monoclinic Mg4ZnO5 in C2/m, no. 12 by MACE-MPA-0 (machine-learned potential) -> GH 99.84 GPa, polycrystalline Young's modulus (Hill) 245.7 GPa, VRH Poisson's ratio 0.231, longitudinal sound velocity vl (polycrystalline) 8.302 km/s, aggregate shear-wave velocity VS 4.913 km/s, θD^el 758.7 K
hexagonal WN in P63/mmc, no. 194, neutral hydrogen interstitial, supercell size: 36 atoms by PBEsol -> max. displacement of host atoms 0.082 Å
zinc-blende GaAs in F-43m, no. 216, (110) surface plane, 4.0 Å slab by PBE -> VBM depth below vacuum 5.08 eV; vs observed: ionisation energy = 5.47 eV ((110) face, 300 K, photoelectric threshold)
trigonal PtS2 in P-3m1, no. 164, two-dimensional crystal, 1-layer-thick film by LAK -> electron affinity 4.54 eV
monoclinic ScInSi2O7 in C2, no. 5, neutral interstitial indium, vs. pure elements, 33 atoms/cell by PBEsol -> ΔEf 4.33 eV
stishovite (SiO2), (110) surface plane, 6.0 Å slab by PBE -> calculated bandgap 4.11 eV; vs observed: bulk SiO2 (P42/mnm): optical gap = 8.75 eV (single crystal, 290 K, optical absorption threshold)
orthorhombic In5AlSb6 in Pmm2, no. 25, neutral aluminum-on-indium antisite (site 2 of 3), vs. pure elements, 24 atoms/cell by MACE-MPA-0 (machine-learned potential) -> ΔEf -0.08 eV
trigonal CsTlTiF6 in P3m1, no. 156 by WC (remark: doubtful: it includes the strain energy of another functional's geometry) -> E_form -3.00 eV atom⁻¹
L10 CoPt in P4/mmm, no. 123 by PET-OMat-S (machine-learned potential) -> E_form -0.09 eV atom⁻¹
trigonal TiMoS2Se2 in P3m1, no. 156, arsenic on the sulfur site (next to 3 Mo), 1 out of 8 by rVV10 -> substitution energy 1.75 eV
monoclinic ZnSnO3 in C2/m, no. 12 by rigid-ion Morse (force field) (remark: without LO-TO splitting) -> highest phonon wavenumber at q = 0 (without LO–TO splitting) 786 cm⁻¹
cuprite (Cu2O), (111) surface plane, 9.8 Å slab by HSE03 -> calculated bandgap 1.64 eV; vs observed: bulk Cu2O (cuprite, Pn-3m): band gap = 2.2 eV
tetragonal GeSiO4 in I41md, no. 109, (110) surface plane, 6.5 Å slab by PBEsol+D3(BJ) (remark: doubtful: it includes the strain energy of another functional's geometry) -> surface energy γ 1.60 J m-2
NbSe2 in P63/mmc by PBE+D3(BJ) -> electronic density of states near the Fermi level (within about 0.4 eV) 0.591 states/eV per atom
Sc2AgTiN4 in P-6m2, C substituting for N (5-fold site), 25% C by PBEsol -> electronic density of states near the Fermi level (within about 0.4 eV) 0.367 states/eV per atom
alpha-GeSe in Pnma, sheet, 4 layers by HSE06@PBE -> VBM depth below vacuum 4.81 eV; vs observed: GeSe (orthorhombic (GeS-type, Pnma)): ionisation energy = 5.47 eV (photoemission)
Si6As5P, two-dimensional crystal by PBE+D3(BJ) (remark: doubtful) -> electron affinity 3.78 eV
triclinic NbMoGe2Si2 in P1, no. 1 by SevenNet-l3i5 (machine-learned potential) -> mean atomic volume 14.9 Å³/atom
VCrO2Br2, two-dimensional crystal by PET-OMat-S (machine-learned potential) -> alloy formation energy referenced to the corresponding VOBr and CrOBr sheets 1.177 meV/atom
orthorhombic Co2CSe in Pmn21, no. 31, (100) surface plane, 8.3 Å slab by PBE -> average nearest-neighbour interatomic distance 1.940 Å, slab thickness d between the centres of the outermost atoms 8.273 Å, shortest nearest-neighbor distance 1.767 Å
AuCu2Sn in Cmcm by AM05 -> calculated bandgap 0.00 eV
monoclinic Pt2GeSi in P21/m, no. 11, (010) surface plane, 3.7 Å slab by PBEsol -> electronic density of states near the Fermi level (within about 0.2 eV) 0.587 states/eV per atom
tetragonal SiS2, neutral missing silicon atom, 30-atom supercell, Si-rich conditions by PBE+D3(BJ) (remark: doubtful: it includes the strain energy of another functional's geometry) -> ΔEf 4.41 eV
Ge8S2Te5Se, two-dimensional crystal by PBEsol -> alloy formation energy referenced to the corresponding Ge4SSe3 and Ge4STe3 sheets 7.613 meV/atom
InGa2N3 in Imm2 by PBEsol (remark: doubtful: it includes the strain energy of another functional's geometry) -> E_form -0.33 eV atom⁻¹
NaLiGaH2, (110)-cut slab, thickness t ≈ 8 Å (ordered-cell indices), Rb substitution at the outermost Na sites by PBE -> separation of the outermost nuclei along the surface normal 8.531 Å, substituent–host nearest-neighbor distance in the film 2.608 Å
orthorhombic ScNbSiGe in Pmc21, no. 26, (010) surface plane, 5.2 Å slab by PBEsol -> WF 4.25 eV
monoclinic Zr2TiPdSi4 in Pm, no. 6 by PBEsol -> E_form -0.70 eV atom⁻¹
Ni2MnGa in I4/mmm by PBE -> mean atomic volume 12.2 Å³/atom
monoclinic SbTaSe4 in Cm, no. 8, two-dimensional crystal, 2-layer stack by PBE+D3(BJ) -> cleavage energy Ecl 0.46 J m-2
Al4PSb3 in Cm by HSE06@PBE -> calculated bandgap 1.25 eV
rhombohedral CdHgSSe in R3m, no. 160 by PET-OMat-S (machine-learned potential) -> mean atomic volume 28.4 Å³/atom